[PBE] AlInB4N6 (Cm): calculated energy gap = 2.92 eV
[PBEsol] ordered AlSb0.5As0.5 (P-4m2), Se at the As position, 1 out of 8: substitution energy E_sub = 0.34 eV
[HSE06@PBE] GaCl2 (gallium(II) chloride) (Pnna), (001) face, film 9.5 angstroms in thickness: calculated lowest direct band-gap energy E_dir = 4.886 eV
[WC] rock-salt hafnium mononitride (001) surface, film 6.7 angstroms in thickness: density of states N(E) averaged over approximately EF ± 0.2 eV = 0.313 states/eV per atom
[PBEsol] AlIn5P2As3Sb (Cm): formation energy = -0.19 eV atom⁻¹
[r2SCAN] ZrVP (100) surface (Pnma), film 9.8 angstroms in thickness: density of states N(E) averaged over approximately EF ± 0.2 eV = 0.601 states/eV per atom
[r2SCAN] rutile germanium oxide, P at the O position, 1 out of 16 (remark: doubtful: it includes the strain energy of another functional's geometry): substitution energy E_sub = 7.40 eV
[LDA] monoclinic zirconium oxide (001) surface, film 5.2 angstroms in thickness: calculated energy gap = 3.81 eV; vs experimental value: bulk ZrO2 (P21/c): band gap 5.5 eV
[r2SCAN] double perovskite Ba2CaMoO6 (110) surface, film 11.8 angstroms in thickness: E_vac − E_CBM = 2.74 eV
[WC] TiSi2-type titanium digermanide (100) surface, film 8.7 angstroms in thickness: density of states N(E) averaged over approximately EF ± 0.2 eV = 0.634 states/eV per atom
[PBE] Ag4GeCS6 (010) surface (Cm), film 5.9 angstroms in thickness: E_vac − E_CBM = 4.60 eV
[r2SCAN] Au8Pb3Ge (P-4m2) (remark: doubtful: the k-mesh, or the interpolation on it, may be too coarse): mean distance to the closest neighbouring atom = 2.948 Å, lattice parameter along the a axis = 5.652 Å, unit-cell edge length c = 7.950 Å